Computed values

## diniobium nitride (space group P-3m1, no. 164)
r²SCAN results
ΔEf: -0.9 eV per atom
experimental value: Nb2N (phase not stated): formation enthalpy = -252.7 kJ/mol (298 K)

## chalcopyrite MgSnAs2
the study of doping limits (r2SCAN+rVV10, against HSE06's band edges) results
n-type doping limit below the conduction band minimum: -0.20 eV
p-type Fermi-level pinning energy above the valence-band maximum: 0.36 eV
higher of the two doping limits, each measured into the gap from its band edge: 0.36 eV

## Bi3SbO7 (space group P-1, no. 2)
r²SCAN results
self-trapped hole level depth: 1.18 eV
EST(h⁺): 0.48 eV

## MgNi2Sn (space group Fm-3m, no. 225)
r²SCAN results
shear modulus: 55 GPa
modulus of elasticity: 144 GPa

## AgGe3Te4 (space group Pm)
r²SCAN results
ΔEf: 0.0 eV per atom

## Ta5W4 (space group I4/mmm, no. 139), (1 1 0) surface plane
r2SCAN+rVV10 results
work function: 5.0 eV

## hexagonal gallium(III) sulfide
r²SCAN results
ΔEf: -0.8 eV per atom
experimental value: Ga2S3 (Cc): formation enthalpy = -516 kJ/mol, or -1.07 eV/atom (298 K, thermochemical tables)

## LiCa4B3N6 (space group Im-3m, no. 229)
r²SCAN results
total magnetic moment per atom: 0.0 μB/atom

## wurtzite zinc sulfide
r2SCAN+rVV10 results
mean atomic volume: 19 Å3/atom
experimental value: volume = 19.81 Å³/atom (diffraction)

## KBaBiWO6 (space group F-43m)
HSE06 results
calculated direct band gap: 2.98 eV

## FeCo6Ga5 (space group P-3m1, no. 164)
r²SCAN results
compression modulus: 193 GPa

## Tc3FeGa4 (space group P4/mmm), (111) surface
r²SCAN results
work function: 4.3 eV

## Sc2Co5GaB2 (space group P4/mbm, no. 127), (1 0 0) surface plane, no spin
PBEsol results
E_surf: 2.8 J m-2

## barium pyroarsenate (space group P-1, no. 2)
r2SCAN+U ΔSCF, scaled to measurement results
estimated E_abs (Ce³⁺, lowest 4f→5d): 3.91 eV

## Hf4TaN4 (space group I4/m, no. 87), Be interstitial
r²SCAN results
interstitial beryllium binding energy: -0.86 eV
volume change on inserting one Be atom: 7.2 Å^3
change in total cell magnetisation on addition of one beryllium atom: 0.00 μ_B

## NaBiSe2 (space group R-3m, no. 166), (10-14) surface plane
the study of adsorption in HSE06 (starting from r2SCAN+rVV10's structures) results
CO adsorption energy (HSE06): -0.14 eV

## MgZnSnO4 (space group P4_122, no. 91)
r²SCAN results
ρ: 5.64 g/cm³
formation energy ΔEcp relative to the most competing phases: -18 meV per atom
cohesion energy: 4.66 eV per atom

## Zn(IO3)(OH) (space group Cc)
r2SCAN+rVV10 results
ΔEf: -0.9 eV per atom

## Ti2Ge3 (space group Immm, no. 71)
r²SCAN results
mean atomic volume: 16 Å3/atom

## Fe2CoSn3 (space group Cmmm, no. 65), C interstitial
r²SCAN results
interstitial carbon binding energy: -3.00 eV
volume change on inserting one C atom: 12.1 Å^3
change in total cell magnetisation on addition of one carbon atom: -3.52 μ_B

## potassium stannate (space group Pnma, no. 62)
G0W0 with the Bethe-Salpeter equation (from r2SCAN) results
calculated Eg^opt (G0W0+BSE): 4.13 eV
lowest G₀W₀-BSE excitation energy at Q = 0: 4.13 eV
calculated Eb of the optical-gap exciton: 0.79 eV

## GdF3 (space group Fm-3m)
r²SCAN results
ΔEf: -4.2 eV per atom
experimental value: GdF3 (Pnma): formation enthalpy = -1699 kJ/mol, or -4.403 eV/atom (298.15 K, fluorine bomb calorimetry)

## Fe2Co3Si (space group Cmmm, no. 65)
r²SCAN results
shear modulus: 118 GPa
modulus of elasticity: 298 GPa

## BaMg8Al4 (space group I4/mmm, no. 139), He interstitial
r²SCAN results
interstitial helium binding energy: -1.66 eV
volume change on inserting one He atom: 11.6 Å^3
change in total cell magnetisation on addition of one helium atom: 0.00 μ_B